We ran GGA-PBEsol on Cu2TlAlS4 (space group I-4, tetragonal) and found that its bulk modulus K is 77 GPa. We ran r²SCAN on lanthanum niobate (LaNbO4) (space group P2/c, monoclinic) and found that its bulk modulus K is 144 GPa. Experiment gives LaNbO4 (C2/c) a bulk modulus of 111 GPa (high-pressure study to 3.3 GPa). We ran GGA-PBEsol on Mg6TeS5 (space group Cm, monoclinic) and found that its bulk modulus K is 53 GPa. We ran GGA-PBEsol on La2S2Se (space group Immm) and found that its bulk modulus K is 51 GPa. We ran MACE-MPA-0 (machine-learned potential) on Li2MgCdSb2 (space group P-4m2, tetragonal) and found that its bulk modulus K is 38 GPa. We ran Stillinger-Weber (force field) on Hg3ZnSe2Te2 (space group R3m, rhombohedral) and found that its bulk modulus K is 49 GPa. When ZrNb3C4 (space group Pmmm, orthorhombic) is calculated with PET-OMat-S (machine-learned potential), the bulk modulus K is 266 GPa. When ZrFe4Au (space group F-43m, cubic) is calculated with HSE, the bulk modulus K is 135 GPa. We ran SevenNet-0 (machine-learned potential) on MgSc2HfO6 (space group R3, rhombohedral) and found that its bulk modulus K is 157 GPa. When YSc3S4 (space group Pm-3m, cubic) is calculated with r²SCAN, the bulk modulus K is 103 GPa. We ran PET-OMat-S (machine-learned potential) on ScTaN2O (space group Pmc21) and found that its bulk modulus K is 134 GPa. When MgBe3Se4 (space group P63mc, hexagonal) is calculated with GGA-PBEsol, the bulk modulus K is 69 GPa. We ran GGA-PBEsol on In3PAsSb (space group P3m1, trigonal) and found that its bulk modulus K is 53 GPa. We ran GGA-PBEsol on Hf3NbC2N2 (space group Pmm2, orthorhombic) and found that its bulk modulus K is 276 GPa. We ran PET-OMat-S (machine-learned potential) on SnSi13 (space group R3m, rhombohedral) and found that its bulk modulus K is 81 GPa. When CsLiCdS2 (space group I-4m2, tetragonal) is calculated with PET-OMat-S (machine-learned potential), the bulk modulus K is 24 GPa.